Formula, Symmetry, Theory, Bulk modulus B_0 [GPa], expt.
ScTiRuFe, F-43m, MACE-MPA-0 (machine-learned potential), 159, -
Ni2CuAl, I4/mmm, HSE06, 174, -
Sn3Si5, I-42m, LDA, 71, -
open-framework Si (Si24), -, PBEsol, 82, "bulk modulus = 91 GPa (powder, synchrotron X-ray diffraction in a diamond anvil cell)"
ZrZnAg2, I-4m2, PBEsol, 125, -
Ga5P4As, Imm2, PET-OMAD-S (machine-learned potential), 75, -
Sr2HgO3, R-3m, MACE-MPA-0 (machine-learned potential), 66, -
Sr6SbAs2Br3, C2/m, PBEsol, 28, -
SrMgAl4, P6/mmm, PBEsol, 47, -
LiLuAg2P2, P-3m1, MACE-MPA-0 (machine-learned potential), 92, -
In3Ga3Sb2As2P2, Cm, PET-MAD-S 1.6 (machine-learned potential), 57, -
Sc5Y3N8, R-3m, PBEsol, 193, -
Pt4Pd3In, I4/mmm, PBEsol, 228, -
Ta2MoWC3, R3m, PBEsol, 313, -
SrPd2SiAs, I4mm, PBEsol, 103, -
CaMg2BiAs, P3m1, PET-OMAD-S (machine-learned potential), 42, -
CdMn2ZrO6, R3, MACE-MPA-0 (machine-learned potential), 143, -
Y2PtAg, P4/mmm, PET-OMat-S (machine-learned potential), 81, -
PbMgSSe, C2/m, PBEsol, 62, -
BaCaAu2P2, P-3m1, HSE06, 69, -
SrLuSb, I4/mmm, MACE-MPA-0 (machine-learned potential), 38, -
TaTiMo10, C2/m, EAM (force field), 242, -
NaICl6, R-3, HSE06, 8, -
Ti5HfCN5, P3m1, PBEsol, 287, -
Ca2SnTe3, Immm, PET-OMAD-S (machine-learned potential), 39, -
CsKAuBi, Ama2, PET-OMAD-S (machine-learned potential), 14, -
Ti2VZn, P4/mmm, MACE-MPA-0 (machine-learned potential), 99, -
HfNiCuIn, F-43m, PBEsol, 152, -
AlRh2Si, P4/mmm, MACE-MPA-0 (machine-learned potential), 212, -
ScPdSi, P-6m2, PBEsol, 134, -
Mg3HgO4, P3m1, PET-OMAD-S (machine-learned potential), 107, -
Ti2Hf2CN3, Imm2, PBEsol, 273, -